Computed values

| formula | symmetry | case | theory | remark | result | experiment |
|---|---|---|---|---|---|---|
| Rb2AcYSe4 | P2/m | - | SevenNet-l3i5 (machine-learned potential) | - | formation energy -1.76 eV per atom | - |
| Zr3MgN | Pm-3m, no. 221 | - | LDA | without LO-TO splitting | highest zone-center phonon 560 cm⁻¹ | - |
| Ba2LaTaO6 | R-3 | +2.4% biaxial strain in the (10-10) plane | B1WC | - | calculated band gap 4.83 eV | - |
| ordered Mg0.4Hg0.6S | R-3m, no. 166 | - | OFR2 | - | density of states within about 0.2 eV of the Fermi level 0.306 states/eV per atom | - |
| ordered MgS0.5Se0.5 | P-4m2, no. 115 | - | r²SCAN | - | lowest optical phonon at the zone centre (negative if imaginary) 108.7 cm⁻¹; mean lattice thermal conductivity at 300 K 20.85 W/(m K); lattice thermal conductivity across the c axis at 300 K 22.42 W/(m K); lattice thermal conductivity along the c axis at 300 K 17.71 W/(m K); mean lattice thermal conductivity at 300 K with a single isotope of each element 22.34 W/(m K) | - |
| TlLuTe2 | R-3m, no. 166 | - | PBE0@PBE | - | calculated band gap 1.43 eV | - |
| HRhO2 | Pmn21, no. 31 | - | r2SCAN+D3(BJ) | - | calculated smallest direct gap 0.953 eV | - |
| ZrCaGe2O7 | C2, no. 5 | - | GGA-PBEsol | doubtful | hole mass (harmonic mean over directions) 2.123 m_e | - |
| Al3CuNi2 | Cmmm, no. 65 | external pressure of 20 GPa | r2SCAN+rVV10 | - | volume 10.9 Å³ per atom | - |
| In2AlSe2P2 | C2/m, no. 12 | - | LDA | - | calculated band gap 0.00 eV | - |
| zinc-blende CdSe | F-43m | -1.5% uniaxial strain along [110] | LDA | - | volume 27.4 Å³ per atom | unstrained CdSe (P63mc): volume 28.05 Å³/atom (diffraction) |
| YBS3 | C2/m | +2.25% biaxial strain in the (001) plane, other dimensions held | HSE06 | - | calculated smallest direct gap 2.655 eV; energy relative to the unstrained cell 10.59 meV/atom; mean in-plane stress, positive in tension 3.990 GPa | - |
| YAl2 | I4/mmm, no. 139 | - | r²SCAN | - | formation energy -0.27 eV per atom | YAl2 (Fd-3m): formation enthalpy -160.4 kJ/mol, or -0.5542 eV/atom (Calvet calorimetry) |
| Ti4RuPd | P4/mmm | -3% biaxial strain in the (001) plane, other dimensions held | r²SCAN | without LO-TO splitting | highest zone-center phonon 352 cm⁻¹ | - |
| MgHfPtZn | F-43m | at 10 GPa | r²SCAN | - | lowest optical phonon at the zone centre (negative if imaginary) 114.5 cm⁻¹ | - |
| Pt8MoCrV2 | Fmmm, no. 69 | - | r2SCAN+rVV10 | not the ground state; doubtful | calculated band gap 0.00 eV | - |
| ordered CaGaAlSe3.5S0.5 | Pm, no. 6 | - | GGA-PBEsol | - | electron effective mass 0.46 electron masses | - |
| TiNiIrSn | I-4m2 | on the lattice of TiIrRhSn | GGA-PBEsol | doubtful: differences from other cells or methods may come from unequal k-meshes, smearings or other settings | lowest optical phonon at the zone centre (negative if imaginary) 122.5 cm⁻¹ | - |
| ordered CdGeP1.5As0.5 | C2, no. 5 | - | HISS | - | bulk modulus 78 GPa | - |
| SnSr2O4 | Cmce, no. 64 | biaxial ε_∥ = -1%, (100) plane | DD-RSH-CAM | - | calculated band gap 6.40 eV | unstrained SnSr2O4 (Cmce): optical gap 4.6 eV (roughly, at an unstated temperature, by optical absorption) |
| ordered TlAuSe1.5S0.5 | Amm2, no. 38 | - | GGA-PBEsol | - | formation energy -0.17 eV per atom | - |
| LuScAl4S8 | C2/m | on the lattice of LuScIn4S8 | PET-MAD-S 1.6 (machine-learned potential) | without LO-TO splitting | highest zone-center phonon 285 cm⁻¹ | - |
| SnAuCu | I4/mmm, no. 139 | +4.5% [110] uniaxial strain | optB88-vdW | - | density of states within about 0.2 eV of the Fermi level 0.336 states/eV per atom; uniaxial stress, positive in tension 2.104 GPa | - |
| IrAuO2 | P63/mmc, no. 194 | - | HISS | - | volume 12.9 Å³ per atom | - |